DFT results

crystal; space group; case; functional; volume per atom [Å³/atom]; experimental value
HgRh₂O₄; #227; -; r2SCAN meta-GGA; 12.4; -
NbRuIr2; P4/mmm; -; HSE06 hybrid DFT; 14.5; -
CSe; #62; -; vdW-DF2; 31.1; -
YBiV2O8; I-4m2; -; PET-OMat-S (machine-learned potential); 14.3; -
LaPtSn; #187; -2.4% (112̄0) biaxial strain; DFT (PBEsol); 23.5; unstrained LaPtSn (Pnma): volume = 23.63 Å³/atom (diffraction)
defect chalcopyrite CdIn2Te4; I-4; at 2 GPa; PET-MAD-S 1.6 (machine-learned potential); 33.8; CdIn2Te4 (I-4) at ambient pressure: volume = 34.10 Å³/atom (diffraction)
GaNbO₄; #12; -; DFT (PBEsol); 12.4; GaNbO4 (C2): volume = 12.59 Å³/atom (diffraction)
SnGeSeTe; #26; -; optB86b-vdW; 27.7; -
LaNi4Ge; Cmmm; -; HSE12s+SOC; 14.5; -
In₂GaP₃; #146; -; r2SCAN meta-GGA; 23.8; -
TaIr2Au; Immm; -; MACE-MPA-0 (machine-learned potential); 15.7; -
10H-SiC; #156; -0.5% (101̄0) biaxial strain; DFT (PBEsol); 10.2; unstrained SiC (P3m1): volume = 10.34 Å³/atom (diffraction)
In₂SnTe; #122; -; DFT-LDA; 34.3; -
MgZnGeSeS₃; #1; -; r2SCAN meta-GGA; 22.6; -
Pb₂AuI₇; #2; -; MACE-MPA-0+D3(BJ) (machine-learned potential); 38.9; -
Ti₂Ni₃Al; #123; -; MS-PBEl; 12.9; -
Hf₄ZnGaC₂; #187; -; SOGGA11; 17.0; -
InTe; Fm-3m; -; BEEF-vdW; 32.3; volume = 29.22 Å³/atom (diffraction)
MgLaNi₂P₂; #164; -; SevenNet-l3i5 (machine-learned potential); 16.1; -
CsCl-type LiAu; Pm-3m; 1 + 1 superlattice; DFT (PBEsol); 14.3; -
Sc₂N; #166; -; DFT (PBEsol); 15.6; -
Lu₂Te₃; #11; -; DFT (PBEsol); 31.9; -
rock-salt ZrN; -; +0.8% (110) biaxial strain; DFT-LDA; 11.7; unstrained ZrN (Fm-3m): volume = 11.99 Å³/atom (diffraction)
Hf₂V₃Pt; #166; under uniaxial strain of -1.5% in the [0001] direction; r2SCAN+D3(BJ); 15.9; -